We ran DFT (PBE) on a sheet of YF and found that its calculated band gap is 0.00 eV.
When the (11-20) surface plane of Hf2CN in R-3m, no. 166 (8.1 Å film) is calculated with DFT (PBEsol), the calculated band gap is 0.00 eV.
We ran DFT (PBEsol) on ordered In0.8Ga0.2Sb0.8P0.2 in Imm2, no. 44 and found that its calculated band gap is 0.00 eV.
When Cd3F2Br4 in I4/mmm is calculated with HSE06 hybrid DFT, the calculated band gap is 3.17 eV.
We ran PBEsol+D3(BJ) on the (010) surface of Te2GeO6 in P21/c (10.3 Å film) and found that its calculated band gap is 2.38 eV.
We ran HSE06@PBE on a sheet of In4Ga2Se5S in Cm, no. 8 (2 layers) and found that its calculated band gap is 1.84 eV.
When Sb2Se2Te in R3m, no. 160 is calculated with HSE06@PBE (remark: doubtful: the step to a band edge, which was taken from another method's bands, may not hold here), the calculated band gap is 0.21 eV.
When the (10-10) surface plane of ZrTa2C3 in P-3m1, no. 164 (8.3 Å film) is calculated with DFT (PBEsol), the calculated band gap is 0.00 eV.
When the (110) surface plane of LiSi2N3 in Cmc2_1, no. 36 (4.6 Å film) is calculated with HSE06@PBE, the calculated band gap is 4.58 eV. As measured, bulk LiSi2N3 (Cmc21) has a band gap of 6.4 eV (powder).
We ran rev-vdW-DF2 on the (11-20) surface plane of Co2NiSi6 in P-3m1, no. 164 (7.5 Å film) and found that its calculated band gap is 0.00 eV.
We ran PBEsol+D3(BJ) on a sheet of Bi2Te2S in R-3m, no. 166 (2 layers) and found that its calculated band gap is 0.57 eV. As measured, bulk Bi2Te2S (R-3m) has a band gap of 0.22 eV (polycrystal, from the Seebeck coefficient against temperature).
When a sheet of Ta4ZnNiSe10 is calculated with DFT (PBEsol), the calculated band gap is 0.00 eV.
We ran DFT (PBEsol) on the (110) surface plane of HfNbC2 in P4/mmm, no. 123 (4.5 Å film) and found that its calculated band gap is 0.00 eV.
We ran DFT (PBE) on the (110) surface plane of LiCrRu2 in Fm-3m, no. 225 (8.2 Å film) (remark: doubtful) and found that its calculated band gap is 0.00 eV.
We ran DFT-LDA on the (110) surface plane of B3 ZnO (6.4 Å film) and found that its calculated band gap is 1.34 eV. Measurements on bulk ZnO (zinc blende, F-43m) find a band gap of 3.27 eV.
When the (001) surface plane of AgAl5 in P2/m, no. 10 (20.8 Å film) is calculated with PBE+D3(BJ), the calculated band gap is 0.00 eV.
When the (10-10) surface plane of wurtzite CdS in P6_3mc, no. 186 (3.6 Å film) is calculated with DFT (PBEsol), the calculated band gap is 1.96 eV. Measurements on bulk CdS (P63mc) find a band gap of 2.42 eV (bulk).
We ran HSE06 hybrid DFT on the (11-20) surface plane of InGaAlAs3 in P3m1, no. 156 (10.4 Å film) and found that its calculated band gap is 1.50 eV.
We ran HSE06@PBE on KO3Br in R3m, no. 160 and found that its calculated band gap is 5.25 eV.
We ran DFT (PBEsol) on CdAs2O6 in P-31m, no. 162 and found that its calculated band gap is 2.13 eV.
When Rb2FBr in P4/mbm, no. 127 is calculated with r2SCAN meta-GGA, the calculated band gap is 4.40 eV.
We ran DFT (PBE) on the (110) surface plane of body-centered cubic Ta (4.7 Å film) and found that its calculated band gap is 0.00 eV. When bulk Ta (Im-3m) is measured, the band gap is 0 eV (a metal, no gap).
We ran DFT-LDA on a (110) film of BaTe (about 10 Å thick, with Sr for the outermost Ba) and found that its calculated band gap is 1.51 eV.
We ran DFT (PBE) on the (11-20) surface plane of Rb2PdC2 in P-3m1, no. 164 (10.9 Å film) and found that its calculated band gap is 1.01 eV. In the lab, Rb2PdC2 (P-3m1) shows an optical gap of 2.77 eV (at the absorption edge's inflection point, at an unstated temperature, by diffuse reflectance, on a powder).
We ran DFT-LDA on Cs2SnBr3I3 in Fmm2 and found that its calculated band gap is 0.42 eV. In the lab, Cs2SnBr3I3 (cubic, Fm-3m) shows a band gap of 1.43 eV.
When wurtzite GaP is calculated with DFT (PBE), the calculated band gap is 1.44 eV. Experiment gives GaP (P63mc) a band gap of 2.19 eV (nanostructure, film, 10 K, photoluminescence excitation).
When Pr2SnGe2 in P4/mbm, no. 127 is calculated with DFT (PBEsol), the calculated band gap is 0.00 eV.
We ran r2SCAN meta-GGA on WSSe in P-3m1, no. 164 and found that its calculated band gap is 0.84 eV. As measured, WSSe (P3m1) has an optical gap of 1.9 eV (film, 1 layer, 0 K, photoluminescence).
We ran r2SCAN+D3(BJ) on ZrNBr in Pmmn, no. 59 and found that its calculated band gap is 2.22 eV.
We ran DFT (PBE) on the (100) surface plane of PdSi in P4/nmm, no. 129 (13.6 Å film) and found that its calculated band gap is 0.00 eV. Experiment gives bulk PdSi (B31, Pnma) a band gap of 0 eV (a metal, no gap).
When a sheet of α-MgCl2 in R-3m (4 layers) is calculated with HSE06@PBE, the calculated band gap is 7.07 eV. In the lab, bulk MgCl2 (R-3m) shows a band gap of 9.2 eV.
We ran revPBE+D3(BJ) on the (11-20) surface plane of silver subfluoride (Ag2F) in P-3m1, no. 164 (7.4 Å film) and found that its calculated band gap is 0.00 eV. As measured, bulk Ag2F (hexagonal, P-3m1) has a band gap of 0 eV (a metal, no gap).